[r²SCAN] SrPtZnSi2 (I-4m2): mean atomic volume = 18.3 Å^3/atom
[r²SCAN] NiAl5 (I4/mcm): mean atomic volume = 15.5 Å^3/atom
[r2SCAN+rVV10] Cs2N2Te (R-3m): mean atomic volume = 34.7 Å^3/atom
[r²SCAN] Hf2NiPtCu2Al2 (P-4m2): mean atomic volume = 14.9 Å^3/atom
[r2SCAN+rVV10] Bi3AlS6 (Cmc21): mean atomic volume = 24.3 Å^3/atom
[r²SCAN] Ce2CmO6 (P-3m1): mean atomic volume = 13.3 Å^3/atom
[r²SCAN] CoPdPt3 (C2/m): mean atomic volume = 14.6 Å^3/atom
[r2SCAN+rVV10] Y8PtTe4S3 (R-3m): mean atomic volume = 25.5 Å^3/atom
[r²SCAN] La2Pd2Zn15 (R-3m): mean atomic volume = 16.3 Å^3/atom
[r²SCAN] NaLi6SbO6 (R-3m): mean atomic volume = 9.8 Å^3/atom
[r²SCAN] LaNiCuIn2 (P4/nmm): mean atomic volume = 21.0 Å^3/atom
[r²SCAN] Sr2Mn2O4Se (Pnma): mean atomic volume = 17.0 Å^3/atom
[r²SCAN] Sc3Si5 (P-62m): mean atomic volume = 16.7 Å^3/atom
[r²SCAN] Sr3GaSn2 (Pnma): mean atomic volume = 34.1 Å^3/atom
[r²SCAN] La2Au3In (Fmmm): mean atomic volume = 24.9 Å^3/atom
[r²SCAN] KNa5H6 (C2/m): mean atomic volume = 15.3 Å^3/atom
[r²SCAN] Sr3Mg2 (P4/mmm): mean atomic volume = 40.9 Å^3/atom
[r²SCAN] YSc2Pt (Cmcm): mean atomic volume = 23.9 Å^3/atom
[r2SCAN+rVV10] CsKSnS3 (C2/m): mean atomic volume = 32.4 Å^3/atom
[r²SCAN] La3AgZn2 (P4/mmm): mean atomic volume = 26.9 Å^3/atom
[r²SCAN] LuOsH5 (Cmcm): mean atomic volume = 8.3 Å^3/atom
[r2SCAN+U] Mg2MnSnO6 (R3): mean atomic volume = 10.3 Å^3/atom
[r2SCAN+U] FeTa3(PO4)6 (R3): mean atomic volume = 14.1 Å^3/atom
[r²SCAN] ErPdIn (P-62m): mean atomic volume = 21.2 Å^3/atom
[r²SCAN] CrRh5Cu2 (I4/mmm): mean atomic volume = 13.1 Å^3/atom
[r²SCAN] SrHf15O31 (P1): mean atomic volume = 12.0 Å^3/atom
[r²SCAN] LaFe6Ga6 (Immm): mean atomic volume = 14.8 Å^3/atom
[r2SCAN+rVV10] C6H4Cl2O2S (P21/c): mean atomic volume = 12.5 Å^3/atom [measured: volume = 13.02 Å³/atom (100 K, diffraction)]
[r²SCAN] Nb4AgAu5 (P4/mmm): mean atomic volume = 17.4 Å^3/atom
[r²SCAN] Ba5YO6 (C2/m): mean atomic volume = 19.6 Å^3/atom
[r²SCAN] Ba6RhPd3 (P21/c): mean atomic volume = 37.0 Å^3/atom
[r2SCAN+rVV10] Tb6FeBi2 (P-62m): mean atomic volume = 27.9 Å^3/atom